formula  space group  case  method  result  expt.
Ta2MoCo9  R3m  +0.8% biaxial strain in the (0001) plane  DFT (LDA)  density of states within about 0.4 eV of the Fermi level 0.982 states/eV per atom; energy relative to the unstrained cell 2.726 meV/atom; mean in-plane stress, positive in tension 4.642 GPa  -
SrPdO2  P4/mmm  +1% biaxial strain in the (100) plane  PET-MAD-S 1.6 (machine-learned potential)  volume 14.3 Å³ per atom  -
ordered InSb0.625As0.375  Pm, no. 6  -  PET-OMat-S (machine-learned potential)  bulk modulus 40 GPa  -
zircon-type ZrSiO4  -  +0.75% equibiaxial strain in (001)  PET-OMat-S (machine-learned potential)  volume 11.3 Å³ per atom  unstrained ZrSiO4 (I41/amd): volume = 10.86 Å³/atom (diffraction)